First-principles data

Formula; Space group; System; Theory; Remark; Result; measured
Al2Ga4P2As3Sb; No. 8; -; HSE06@PBE; -; calculated electronic band gap 1.1 eV; -
HfTiN; No. 65; -; MACE-MPA-0 (machine-learned potential); without LO-TO splitting; highest optical phonon frequency at Γ 568 cm-1; -
WTiSi2; P-6m2; (010) surface, 7.4 Å film; BLYP; -; WF 3.6 eV; -
(101)-oriented Na2Au surface; No. 140; 4.3 Å thin film; vdW-DF-cx; doubtful: it includes the strain energy of another functional's geometry; surface energy σ 0.5 J/m²; -
ZrNCl; No. 166; sheet, thickness of 2 layers; PBE+D3(BJ); -; "average nearest-neighbor distance 2.336 Å; distance between the outermost atomic planes 15.44 Å; avg. interlayer spacing 9.200 Å"; -
In2GaAlO6; No. 146; -; GGA-PBEsol; -; "vt (polycrystal) 3.626 km s⁻¹; θD^el 547.9 K"; -
Be2SiGeAs4; No. 82; -; HSE06@PBE; -; calculated electronic band gap 1.1 eV; -
GeSi2N4; No. 74; -; PET-OMAD-S (machine-learned potential); -; enthalpy of formation -0.8 eV/atom; -
HfZrN2O; Cm; neutral Hf vacancy (site 1 of 3), 30-atom cell; GGA-PBEsol; -; "calculated max. energy gap near EF 1.092 eV; calculated HOMO-LUMO gap 0.470 eV"; -
ScLiSn; No. 216; neutral Sc antisite on the Sn site (Sc_Sn), 24-atom host supercell, chemical potentials taken from the elemental phases; GGA-PBE; -; formation energy E_f 4.0 eV; -
(100)-oriented GaAl4Sb5 surface; No. 44; 4.4 Å thin film; vdW-DF2; -; E_vac − E_VBM 5.0 eV; -
InGaPAs; No. 156; Hg-for-In substitution (Hg_In) (next to 1 As and 3 P), with 12.5% mercury; TPSS; -; calculated HOMO-LUMO gap 0.000 eV; -
Ga3Te2Se; C2/m; sheet, 2 layers; LDA; -; calculated electronic band gap 1.3 eV; Ga3Te2Se (alloy, C2/m): band gap 1.78 eV (nanostructure, room-temperature photoluminescence)
TiMoS4; No. 187; Cr-for-Mo substitution (Cr_Mo), 1 of 4 replaced; LDA; doubtful; near-Fermi-level density of states (DOS, window half-width ≈ 0.4 eV) 0.230 states/eV per atom; -
CsCo2As2; I4/mmm; Ni substituting for Co, 1 in 10; GGA-PBEsol; -; near-Fermi-level density of states (DOS, window half-width ≈ 0.4 eV) 0.614 states/eV per atom; -
Si5C3Ge2; No. 8; neutral Ge self-interstitial (Ge_i), 30-atom host supercell; AM05; doubtful: the average over energy may be far from the value at the Fermi level itself, and can even change the other way; near-Fermi-level density of states (DOS, window half-width ≈ 0.4 eV) 0.174 states/eV per atom; -
Ba3SrCl8; Pm-3m; -; GGA-PBEsol; -; εs 8; -
(10-10)-oriented RhCo2 surface; No. 164; 6.8 Å thin film; GGA-PBE; -; surface energy σ 2.2 J/m²; -
BePdF6; R-3; -; GGA-PBE; -; "cell length a 4.831 Å; lattice parameter c 12.77 Å"; -
InSbTe3; R3m; sheet, 1 layer; optB88-vdW; -; calculated minimum direct energy gap 1.052 eV; -
MgZnO2; P3m1; Ni substituting for Zn, 1 in 9; GGA-PBEsol; -; ΔE_sub 2.6 eV; -
(010)-oriented CaSn surface; No. 63; 16.9 Å thin film; LDA; -; "average nearest-neighbor distance 3.035 Å; film thickness measured between the outermost atomic centers 14.09 Å; shortest interatomic distance 2.881 Å"; -
PbCdSSe; No. 160; -; GGA-PBEsol; -; "cell length a 4.067 Å; lattice parameter c 19.89 Å"; -
MoSeTe; No. 8; sheet, 1 monolayer; LDA; -; direction-averaged hole mass mh (harmonic mean) 0.807 mₑ; -